According to B3LYP, orthorhombic ytterbium ferrite has a lattice constant a of 5.591 Å, a lattice constant b of 7.670 Å and a lattice constant c of 5.273 Å. Experimentally, it has a = 5.557, b = 7.57, c = 5.231 Å (powder XRD, on the paper's own axes).
According to MACE-MPA-0 (a learned potential that was trained on PBE), at its own relaxed structure and not DFT's, B1 rubidium fluoride has a volume of 23.4 Å³/atom. As measured, it has a volume of 22.43 Å³/atom (diffraction).
According to HSEsol, Pb (lead) in Fm-3m has a lattice constant a of 4.915 Å. Experiment gives it a = 4.942 Å (298 K, X-ray diffraction).
According to vdW-DF2, MgO (magnesium oxide) in Fm-3m has an energy of formation of -3.08 eV/atom. As measured, it has a formation enthalpy of -601.2 kJ/mol, or -3.1157 eV/atom (from enthalpy of combustion of the metal).
According to PET-OMATPES (a learned potential that was trained on r2SCAN), at its own relaxed structure and not DFT's, B2 FeTi has a volume of 12.7 Å³/atom. Measurements on FeTi (Pm-3m) find a volume of 13.18 Å³/atom (diffraction).
According to PBE, orthorhombic silicon diselenide has a lattice constant a of 6.645 Å, a lattice constant b of 11.245 Å and a lattice constant c of 5.934 Å. In experiments on it, a = 5.998, b = 9.669, c = 5.851 Å (diffraction, on the paper's own axes).
At the r2SCAN+U level, SrFe12O19 (strontium hexaferrite) in P63/mmc shows a volume of 10.9 Å³/atom. In experiments on SrFe12O19 (P63/mmc), the volume is 10.39 Å³/atom (diffraction).
At the BLYP level, orthorhombic iodine (remark: it relaxed far from the starting structure; of the electrons alone, at long wavelengths) shows a refractive index of 2.13 and a birefringence of 1.61. In the lab, it shows a refractive index of 3.34 (at 1800 nm).
At the HSE06 level, K3B6O10Cl (KBOC) in R3m (structure from r2SCAN relaxation) shows a calculated band gap of 6.92 eV.
According to r2SCAN, BaIrO3 (barium iridate) in Pm-3m has a lattice constant a of 4.026 Å. In experiments on it, a = 4.101 Å (diffraction).
At the LAK level, rock-salt magnesium sulfide in Fm-3m shows a volume of 17.7 Å³/atom. In experiments on it, the volume is 17.61 Å³/atom (diffraction).
At the SCAN level, half-Heusler yttrium platinum antimonide shows a lattice constant a of 6.539 Å. In the lab, YPtSb (F-43m) shows a = 6.516 Å (diffraction).